CdTe2Zn (P-4m2, no. 115), -0.5% strain applied along the [100] axis by MACE-MPA-0 (machine-learned potential) => atomic volume 33.1 A^3/atom
C2Li4N3P (Amm2, no. 38), +2.4% strain applied along the [001] axis by PET-OMAD-S (machine-learned potential) => atomic volume 14.4 A^3/atom
alpha-AgGaO2 (R-3m, no. 166) by r2SCAN+D4 => atomic volume 11.9 A^3/atom; vs lab value: AgGaO2 (Pna21): volume 13.59 Å³/atom (293 K, diffraction)
MoS4W (P-6m2, no. 187), +1.2% strain applied along the [0001] axis by LDA => atomic volume 17.2 A^3/atom
MgSe2Zn (Pmn21, no. 31) by SevenNet-0+D3(BJ) (machine-learned potential) => atomic volume 24.3 A^3/atom
AlCaCuSb2 (P3m1, no. 156), biaxial ε∥ = -0.75%, (0001) plane by vdW-DF-C09 => atomic volume 25.4 A^3/atom
MoSe6SnZr (P3m1, no. 156) by rev-vdW-DF2 => atomic volume 23.7 A^3/atom
CN2NbW2 (P-6m2, no. 187), -2.4% strain applied along the [0001] axis by LDA => atomic volume 10.1 A^3/atom
Th5Sb3 (P63/mcm), at 2 GPa by PBEsol => atomic volume 28.8 A^3/atom
SrGa2Se4 (Cccm), -1.2% biaxial strain in the (010) plane by MACE-MPA-0 (machine-learned potential) => atomic volume 27.4 A^3/atom
omega-phase Ti by LDA => atomic volume 15.8 A^3/atom; vs lab value: Ti (P63/mmc): volume 17.66 Å³/atom (diffraction)
GeSi (Cm, no. 8), +2.4% strain applied along the [010] axis by PBEsol => atomic volume 21.7 A^3/atom
AuCu2Ni6Sn3 (P-3m1, no. 164), biaxial ε∥ = +2%, (0001) plane by LAK => atomic volume 14.6 A^3/atom
Ge3Ni2Pd2Si (Pm, no. 6), biaxial ε∥ = +1.5%, (001) plane by PBEsol => atomic volume 14.4 A^3/atom
Bi5SbTe6 (P3m1, no. 156), biaxial ε∥ = +1.5%, (0001) plane by PBE+D3(BJ) => atomic volume 33.6 A^3/atom
TiReFeCo (P4mm) by MACE-MPA-0 (machine-learned potential) (remark: doubtful: it relaxed to a cell whose proportions differ from the given one's by over 8%) => atomic volume 13.1 A^3/atom
Ni3Pd2PtSi3 (Amm2, no. 38), biaxial ε∥ = +1.6%, (010) plane by PBE => atomic volume 13.0 A^3/atom
AsGa2In2P3 (Imm2, no. 44), at 0.5 GPa by SevenNet-l3i5 (machine-learned potential) => atomic volume 20.8 A^3/atom
CZr (P-6m2, no. 187) by r2SCAN+rVV10 => atomic volume 13.5 A^3/atom; vs lab value: CZr (Fm-3m): volume 12.98 Å³/atom (298 K, diffraction)
Co2NiSi6 (P-3m1, no. 164) by PBEsol => atomic volume 12.6 A^3/atom
HfSe2Te2W (P-6m2, no. 187) by PBE+D3(BJ) => atomic volume 22.8 A^3/atom
ThCr2Si2-type Co2PrSi2, biaxial ε∥ = -1.6%, (001) plane by CHGNet 0.3.0 (machine-learned potential) => atomic volume 15.6 A^3/atom
Ge2BiSbTe5 (R3m) by optB88-vdW => atomic volume 33.5 A^3/atom
FeNaO6Sn2 (C2/c, no. 15) by MACE-MPA-0 (machine-learned potential) (remark: not the ground state) => atomic volume 14.4 A^3/atom
C8Si7Sn (P3m1, no. 156) by PBEsol => atomic volume 11.0 A^3/atom
SbSn2 (P2, no. 3) by PBE+D3 => atomic volume 28.9 A^3/atom
Ga7AlP8 (P-4m2), +1.2% biaxial strain in the (001) plane by r2SCAN+D3(BJ) => atomic volume 20.3 A^3/atom
C2NbSc (R-3m, no. 166), biaxial ε∥ = +0.5%, (0001) plane by PBEsol => atomic volume 11.6 A^3/atom
C54 NbSi2 (Fddd) by MACE-MPA-0 (machine-learned potential) => atomic volume 14.8 A^3/atom; vs lab value: NbSi2 (P6222): volume 14.60 Å³/atom (diffraction)
Se2SnZn (P4mm, no. 99) by vdW-DF-cx => atomic volume 25.0 A^3/atom
O2SnZn (P4mm, no. 99), at 4 GPa by rev-vdW-DF2 => atomic volume 15.0 A^3/atom
TiFeCoPt (P4mm) by PBE => atomic volume 13.6 A^3/atom